Simulation summary

## LaMg4Ge3 (P4/mmm)
HSE06 results
mean density of states in a window of roughly ±0.2 eV centred on EF: 0.214 states/eV per atom

## CGeSi6 (Cm, No. 8)
r²SCAN results
lowest Γ-point phonon frequency excluding acoustic modes (imaginary reported as negative): 104.3 cm-1

## PdPt5Fe2 (I4/mmm, No. 139)
r²SCAN results
remark: not the ground state
ρ: 16.91 g/cm3
mean NN distance: 2.746 Å
a-axis lattice constant: 5.497 Å
unit-cell parameter c: 7.757 Å
mean distance d_avg of the 12 nearest atoms from the Pd site: 2.747 Å

## Ti2MoAlN2 (Imm2, No. 44), at 16 GPa
PET-MAD-S 1.6 (machine-learned potential) results
lowest Γ-point phonon frequency excluding acoustic modes (imaginary reported as negative): 200.8 cm-1

## hexagonal vanadium diboride
HSE06 results
mean density of states in a window of roughly ±0.2 eV centred on EF: 0.304 states/eV per atom
average Fermi velocity: 6.177 10⁵ m/s

## Ga2AlPTe3 (Cm)
PBEsol results
remark: without LO-TO splitting
highest optical phonon frequency at Γ: 382 cm-1

## Pt3AuInSn (P3m1)
N12 results
mean density of states in a window of roughly ±0.2 eV centred on EF: 0.415 states/eV per atom

## CePdBi (P6_3/mmc, No. 194)
LDA results
mean atomic volume: 23.6 Å³ per atom

## RaGa2H6 (R3m, No. 160)
N12 results
CBM effective mass: 0.65 m0

## LaNi2In (R-3m, No. 166)
r²SCAN+SOC results
mean density of states in a window of roughly ±0.2 eV centred on EF: 0.714 states/eV per atom
average Fermi velocity: 4.018 10⁵ m/s

## Cd2Sn2BiAs3 (C2, No. 5)
HSE06 results
formation energy from the elements: -0.12 eV atom⁻¹

## TaOs2In (Fm-3m)
OFR2 results
mean density of states in a window of roughly ±0.2 eV centred on EF: 0.045 states/eV per atom

## In3GaSe2S2 (R3m, No. 160), +1% biaxial strain in the (0001) plane
rVV10 results
total energy per atom referenced to zero strain: 1.382 meV/atom
mean in-plane stress (negative in compression): 0.789 GPa

## ScInAl2N4 (P2/m, No. 10)
r²SCAN results
remark: doubtful
CBM effective mass: 0.59 m0

## SiP (silicon monophosphide) (I4mm, No. 107)
r²SCAN results
mean atomic volume: 16.0 Å³ per atom
experiment: SiP (Cmc21): volume 20.64 Å³/atom (293 K, diffraction)

## InGa3Te3S (P3m1, No. 156), at 1.5 GPa
r²SCAN+D3(BJ) results
lowest Γ-point phonon frequency excluding acoustic modes (imaginary reported as negative): 22.88 cm-1

## Zr2RuZn (P4/mmm, No. 123), on the lattice of Ti2RuZn
HSE06 results
calculated energy gap: 0.00 eV

## ZrSi5C4Ge2 (P3m1, No. 156)
r²SCAN results
mean density of states in a window of roughly ±0.4 eV centred on EF: 0.230 states/eV per atom

## LiNbO3-type zinc tin trioxide (R3c, No. 161), +0.75% uniaxial strain along [0001]
PBEsol results
lowest Γ-point phonon frequency excluding acoustic modes (imaginary reported as negative): 107.2 cm-1

## Y4Co4InGa (C2/m, No. 12)
MACE-MPA-0 (machine-learned potential) results
vt (polycrystal): 2.407 km/s
Debye temperature derived from elastic moduli: 298.8 K

## B2 RhGa (Pm-3m)
optB86b-vdW results
mean atomic volume: 13.7 Å³ per atom
experiment: volume 13.55 Å³/atom (diffraction)

## HfThCl8 (I-4m2, No. 119), +1.5% biaxial strain in the (110) plane
r²SCAN results
εzz (z normal to the (110) plane): -1.266 %

## ZrPdSi2 (R-3m, No. 166)
PBEsol results
mean density of states in a window of roughly ±0.2 eV centred on EF: 0.251 states/eV per atom
average Fermi velocity: 5.273 10⁵ m/s
modulus of rigidity (Hill average): 57.03 GPa
aggregate Young's modulus Y (VRH): 152.2 GPa
elastic tensor component C11: 260.4 GPa
elastic tensor component C12: 138.6 GPa

## YTaB4 (P6/mmm)
PET-OMat-S (machine-learned potential) results
modulus of rigidity (Hill average): 211.1 GPa
aggregate Young's modulus Y (VRH): 477.9 GPa
elastic tensor component C11: 516.7 GPa
elastic tensor component C12: 45.36 GPa
elastic tensor component C13: 114.5 GPa
elastic tensor component C33: 372.5 GPa